Task: estimate the HSEsol result for ScZrIr$_{2}$ in #123.
Answer: E$_{f}$ -1.07 eV/atom

Q: What does r2SCAN give for Sn$_{2}$Nb$_{5}$O$_{12}$ in #2?
A: The E$_{f}$ is -2.45 eV/atom.

Q: What does r2SCAN give for TbNi₃GaB in P6/mmm?
A: The E$_{f}$ is -0.58 eV/atom.

Q: What does r2SCAN give for Ba$_{5}$Sc$_{2}$Hf$_{2}$O$_{11}$F$_{2}$ in #139?
A: The E$_{f}$ is -3.66 eV/atom.

Task: estimate the r2SCAN result for LiZnGeO$_{2}$(BO$_{3}$) in #55.
Answer: E$_{f}$ -2.10 eV/atom

Task: estimate the r2SCAN result for BaSc$_{2}$IrGe in #129.
Answer: E$_{f}$ -0.86 eV/atom

Q: What does r2SCAN give for MgZn2AlN3 in R3m?
A: The E$_{f}$ is -0.67 eV/atom.

Task: estimate the r2SCAN result for Al3RuO6 in R32.
Answer: E$_{f}$ -2.68 eV/atom

Task: estimate the r2SCAN result for CoPt in R-3m.
Answer: E$_{f}$ -0.02 eV/atom
Measurements on CoPt (P4/mmm) find a formation enthalpy of -25 kJ/mol (thermochemical compilation).

Q: What does r2SCAN+rVV10 give for Bi2HgO4 in P21/c?
A: The E$_{f}$ is -1.04 eV/atom.

Task: estimate the r2SCAN result for Mn$_{15}$FeV$_{4}$N$_{20}$ in #83.
Answer: E$_{f}$ -0.67 eV/atom

Q: What does r2SCAN+rVV10 give for Ac$_{4}$AsP$_{3}$ in #221?
A: The E$_{f}$ is -1.75 eV/atom.

Task: estimate the r2SCAN result for Ca$_{3}$Sc$_{4}$O$_{9}$ in #38.
Answer: E$_{f}$ -3.60 eV/atom

Q: What does r2SCAN give for In$_{4}$GeS$_{3}$ in #139?
A: The E$_{f}$ is -0.44 eV/atom.

Q: What does r2SCAN give for Ca3HfSnO7 in Pmc21?
A: The E$_{f}$ is -3.08 eV/atom.

Task: estimate the r2SCAN result for Pt$_{3}$AgSn$_{6}$ in #164.
Answer: E$_{f}$ -0.27 eV/atom

Task: estimate the r2SCAN result for Sr$_{2}$Ca$_{4}$OF$_{10}$ in #166.
Answer: E$_{f}$ -4.09 eV/atom

Q: What does r2SCAN give for ZnBeO$_{2}$ in #122?
A: The E$_{f}$ is -2.26 eV/atom.

Task: estimate the r2SCAN result for Ge$_{11}$Si$_{5}$O$_{32}$ in #65.
Answer: E$_{f}$ -2.13 eV/atom

Task: estimate the HSE06 result for BaLu$_{2}$O$_{4}$ in #62.
Answer: E$_{f}$ -3.38 eV/atom

Task: estimate the r2SCAN result for Cu$_{15}$TaNb$_{4}$S$_{20}$ in #81.
Answer: E$_{f}$ -0.72 eV/atom

Q: What does r2SCAN give for K3Cu3Sb2 in R-3m?
A: The E$_{f}$ is -0.30 eV/atom.

Task: estimate the r2SCAN result for Ba$_{2}$Ta$_{2}$O$_{7}$ in #227.
Answer: E$_{f}$ -3.15 eV/atom

Task: estimate the HSE06+D3 result for NH$_{4}$Cu$_{3}$W$_{2}$S$_{8}$ in #160.
Answer: E$_{f}$ -0.34 eV/atom